DFT (r2SCAN) gives tetragonal Ta$_{8}$Co$_{2}$AlGa in No. 89 (-2% biaxial strain in the (001) plane) a volume per atom of 15.8 Å³ per atom.
DFT (PBEsol) predicts that monoclinic Cu$_{3}$AgCd$_{2}$Si$_{2}$Te$_{8}$ in No. 5 has a volume per atom of 28.2 Å³ per atom.
PET-OMat-S (machine-learned potential) predicts that orthorhombic LaPtGa$_{2}$ in No. 65 (-4.5% biaxial strain in the (010) plane) has a volume per atom of 20.8 Å³ per atom.
DFT (r2SCAN) gives monoclinic LaYSi$_{2}$O$_{7}$ in No. 12 (C2 order with 67% unlike pairs) a volume per atom of 13.7 Å³ per atom.
DFT (PBEsol) gives rhombohedral Nb$_{3}$W$_{3}$Ga$_{2}$ in No. 155 (+0.5% biaxial strain in the (11-20) plane) a volume per atom of 16.0 Å³ per atom.
DFT (r2SCAN) gives tetragonal Hf$_{7}$Mo in No. 139 a volume per atom of 21.0 Å³ per atom.
PET-MAD-S 1.6+D3(BJ) (machine-learned potential) predicts that monoclinic Sn$_{9}$Ge$_{3}$Si$_{8}$ in No. 5 has a volume per atom of 26.5 Å³ per atom.
rMS-RPBEl gives rhombohedral Y$_{3}$Pd$_{2}$Al$_{7}$ in No. 166 a volume per atom of 19.1 Å³ per atom.
When C7H5F2NO (P21) is measured, the volume is 10.34 Å³/atom (123 K, diffraction). rVV10 predicts that monoclinic C$_{7}$H$_{5}$F$_{2}$NO in No. 4 has a volume per atom of 9.8 Å³ per atom.
DFT (r2SCAN) predicts that cubic ZrPt$_{7}$ in No. 225 has a volume per atom of 15.8 Å³ per atom.
DFT (PBEsol) predicts that tetragonal Ga$_{5}$N$_{4}$P in No. 119 has a volume per atom of 12.8 Å³ per atom.
DFT (r2SCAN) gives trigonal ScInPbCl$_{6}$ in No. 149 a volume per atom of 31.7 Å³ per atom.